First-principles data

Calculations on ThSnTe3 (space group P21/m) with MS1 yield a volume of 33.6 Å³/atom.
With AM05, we obtain for tetragonal TiMnCo4Si2 (space group P4/nmm, No. 129) a net magnetic moment of 0.85 μB/atom.
Calculations on B2 TiPd (at 5 GPa) with MEAM (force field) yield a volume of 15.1 Å³/atom. When TiPd (Pm-3m) at ambient pressure is measured, the volume is 16.08 Å³/atom (diffraction).
Calculations on trigonal Cd3ZnSSe3 (space group P3m1, No. 156) (-0.75% [1-100] uniaxial strain) with MACE-MPA-0 (machine-learned potential) yield an energy relative to the unstrained cell of 0.176 meV/atom and a uniaxial stress, positive in tension of -0.274 GPa.
Calculations on monoclinic C4H6O2 (space group P2_1/c, No. 14) with r2SCAN+D4 (remark: doubtful: the cell isn't fully relaxed) yield a hole mass (harmonic mean over directions) of 4.722 m_e.
Calculations on trigonal Pb4Sn2Se5Te (space group P3m1, No. 156) (shear strain of +1.2% between the [1-100] and [11-20] directions) with LDA yield a calculated band gap of 0.00 eV.
With r²SCAN, we obtain for rhombohedral In2Al5P5Sb2 (space group R3m, No. 160) (+3% [11-20] uniaxial strain, lateral dimensions fixed) an energy relative to the unstrained cell of 8.435 meV/atom and a uniaxial stress, positive in tension of 3.617 GPa.
Calculations on monoclinic CoNiAgSb4 (space group C2/m, No. 12) ((010) biaxial strain, ε = -0.5%) with r²SCAN yield a longest distance from Co to its first shell of neighbours of 2.826 Å.
Calculations on Cd4BeS5 (space group R3m) with PET-MAD-S 1.6 (machine-learned potential) yield an elastic constant C44 of 15.67 GPa, a Poisson's ratio (Hill average) of 0.392, a longitudinal speed of sound in a polycrystal of 4.283 km/s, a transverse speed of sound in a polycrystal of 1.805 km/s and an elastic Debye temperature of 213.4 K.
Calculations on trigonal V2W4C3N3 (space group P3m1, No. 156) with PET-OMat-S (machine-learned potential) yield a bulk modulus of 347 GPa.
With r²SCAN, we obtain for orthorhombic Sr2ZnSb2 (space group Cmc2_1, No. 36) a volume of 32.4 Å³/atom.
With rVV10, we obtain for monoclinic P4SO6 (space group P2_1/c, No. 14) (at 2 GPa) a volume of 14.6 Å³/atom.
With PBEsol, we obtain for cubic Rh7Al (space group Fm-3m, No. 225) ((001) biaxial strain, ε = -2.25%) a volume of 13.2 Å³/atom.
Calculations on cubic Mn4Se3S (space group P-43m, No. 215) with PBEsol (remark: not the ground state; doubtful) yield a formation energy of -0.22 eV/atom.
Calculations on orthorhombic LaPdAl (space group Pnma, No. 62) with r²SCAN yield a volume of 22.0 Å³/atom.
With r2SCAN+D3(BJ), we obtain for tetragonal Mg2SnSiN4 (space group I-4, No. 82) ((001) biaxial strain, ε = -4.5%) a calculated band gap of 2.79 eV.